DFT-r2SCAN gives Pb3Zr6N4 (P-6m2, #187) (spin-unpolarized) a volume of 17.4 Å³ per atom. DFT-r2SCAN gives MnNi2In2 (P-3m1, #164) a volume of 16.4 Å³ per atom. DFT-r2SCAN gives AlTi4N4 (P63/mmc) a volume of 10.1 Å³ per atom. r2SCAN+rVV10 gives LiYGeSe4 (Pnma) a volume of 25.7 Å³ per atom. DFT-HSE06 predicts that Mn16TeS15 (I-43m) has a volume of 22.7 Å³ per atom. DFT-r2SCAN predicts that Ti16Os16Ir16Ga15Ge (Cm) has a volume of 14.2 Å³ per atom. DFT-HSE06 gives Bi2Fe4O9 (Pbam, #55) a volume of 13.7 Å³ per atom. Experiment gives it a volume of 13.34 Å³/atom (diffraction). DFT-r2SCAN gives Sr8Mn2FeN8 (C2/m) a volume of 18.9 Å³ per atom. DFT-r2SCAN gives Hg3In2O6 (C2/m, #12) (spin-unpolarized) a volume of 16.2 Å³ per atom. DFT-r2SCAN predicts that YB (Cmcm, #63) has a volume of 18.5 Å³ per atom. DFT (LDA) gives TaPt27Au17B6 (P3m1) a volume of 14.6 Å³ per atom. DFT-r2SCAN gives double perovskite LiBa2ReO6 a volume of 13.4 Å³ per atom.